Calculated properties

PBE gives orthorhombic RuNiCu (#42) (lattice parameters set to CoNiCu values) an average nearest-neighbor distance ⟨dNN⟩ of 2.407 Å and a mean distance between the ruthenium site and the 14 closest atoms of 2.646 Å.
LDA predicts that cubic Mg3P (#221) has an enthalpy of formation of -0.2 eV per atom.
PBE+D3(BJ) predicts that Mo2S3Se (P3m1) (-0.5% uniaxial strain along [1-100]) has a strain energy of 0.330 meV/atom and a uniaxial normal stress (compression negative) of -1.046 GPa.
SevenNet-0 (machine-learned potential) predicts that cubic ordered Ge2.5Sn0.5N4 (#216) has an incompressibility of 206 GPa.
r2SCAN gives monoclinic ordered Ta0.25Nb0.75P (#5) (+0.75% [100] uniaxial strain) an average volume per atom of 16 Å3/atom.
PBE gives orthorhombic Mg2Cd (#63) (+1.6% [010] uniaxial strain) a maximum first-shell Mg–neighbour separation r_max of 3.247 Å and a mean transverse normal strain of -0.371 %.
LDA predicts that rhombohedral Ga4AlP2As3 (#160) has a calculated band-gap energy of 0.9 eV.
LDA gives YSc2In2N5 (Imm2) (-1% biaxial strain in the (001) plane) (remark: doubtful) a static dielectric constant ε0 of 47.
PET-OMAD-S (machine-learned potential) gives tetragonal YPt2InP (#129) (15 GPa) an average volume per atom of 17 Å3/atom.
PET-OMat-S (machine-learned potential) gives Hf2Nb2VN5 (I4/mmm) an incompressibility of 267 GPa.
LAK gives rhombohedral AuScSbCl (#160) (1.5 GPa) an average volume per atom of 26 Å3/atom.
LDA gives trigonal HgCd2S2Se (#156) an average volume per atom of 26 Å3/atom.
LDA predicts that zinc-blende aluminum arsenide has a calculated direct gap Eg,dir of 1.883 eV. Measurements on it find a smallest direct gap of 3.14 eV (zincblende, 300 K, transmission).
optB88-vdW gives WC-type niobium nitride ((0001) in-plane biaxial strain of +2%, no out-of-plane cell relaxation) a calculated band-gap energy of 0.0 eV. Measurements on unstrained NbN (Fm-3m) find a band gap of 0 eV (a metal, no gap).
PBE predicts that tetragonal YSc3Ga3N7 (#107) has an average volume per atom of 11 Å3/atom.
TPSS predicts that HfMoN2 (P-6m2) has an average volume per atom of 13 Å3/atom.
r2SCAN predicts that rhombohedral ordered Ge0.5Si0.5C (#160) has an enthalpy of formation of 0.0 eV per atom.
PBEsol predicts that Sr2AlTaO6 (P4/mmm) has a calculated direct gap Eg,dir of 1.636 eV.
PBEsol gives monoclinic GeSiN2O (#9) ((001) in-plane biaxial strain of +1.5%, no out-of-plane cell relaxation) a strain energy of 4.535 meV/atom and an average in-plane normal stress (+ tensile, − compressive) of 3.906 GPa.
vdW-DF-C09 gives hexagonal Mg7Li (#187) ((0001) in-plane biaxial strain of -1.5%, no out-of-plane cell relaxation) a density of states N(E) averaged over approximately EF ± 0.2 eV of 0.380 states/eV per atom, a strain energy of 2.858 meV/atom and an average in-plane normal stress (+ tensile, − compressive) of -1.421 GPa.
MACE-MPA-0 (machine-learned potential) predicts that tetragonal MgAl2HfO6 (#123) has an average volume per atom of 10 Å3/atom.
PBE predicts that hexagonal HfSiC2 (#186) ((0001) in-plane biaxial strain of +1.6%, no out-of-plane cell relaxation) has an effective mass of electrons of 0.34 mₑ.
optB86b-vdW gives beta-Ge3N4 (P63/m) (remark: doubtful: it includes the strain energy of another functional's geometry) a structural energy difference relative to the I-43d form of -38.78 meV/atom.
PBE gives tetragonal Pb2AlNbO6 (#123) (remark: doubtful) an effective mass of electrons of 0.43 mₑ.
PBE gives NbRuCo2 (Pmm2) (+1% uniaxial strain along [100]) a calculated band-gap energy of 0.0 eV.
r2SCAN predicts that orthorhombic ordered InTe0.5S0.5 (#69) (-0.8% [001] uniaxial strain) has an average volume per atom of 30 Å3/atom.
PBE gives monoclinic TiSnTe4 (#10) (+2% [010] uniaxial strain) a density of states N(E) averaged over approximately EF ± 0.2 eV of 0.533 states/eV per atom.
SevenNet-l3i5 (machine-learned potential) predicts that La2FeSiO6 (P-1) (remark: not the ground state) has a polycrystalline shear modulus in the Voigt-Reuss-Hill approximation of 36.52 GPa, a Hill-averaged Young's modulus of 101.4 GPa, a VRH Poisson's ratio of 0.389, a polycrystalline longitudinal sound velocity of 5.548 km/s, a S-wave velocity of the polycrystalline material of 2.365 km/s and a Debye temperature ΘD from the average sound velocity of 351.2 K.
PBE predicts that orthorhombic InAl5P6 (#25) (lattice parameters set to InAl5As6 values) has a direction-averaged hole mass mh (harmonic mean) of 0.466 mₑ.
MACE-MPA-0 (machine-learned potential) gives orthorhombic Ca2TiSnO6 (#25) an average volume per atom of 13 Å3/atom.
PBEsol predicts that L21 Ni2MnGa has an incompressibility of 185 GPa. Experiment gives Ni2MnGa (Fm-3m) a bulk modulus of 133 GPa.
WC predicts that NbRuMo (P3m1) has a density of states N(E) averaged over approximately EF ± 0.2 eV of 1.214 states/eV per atom and an average electron speed at the Fermi level of 3.839 10⁵ m/s.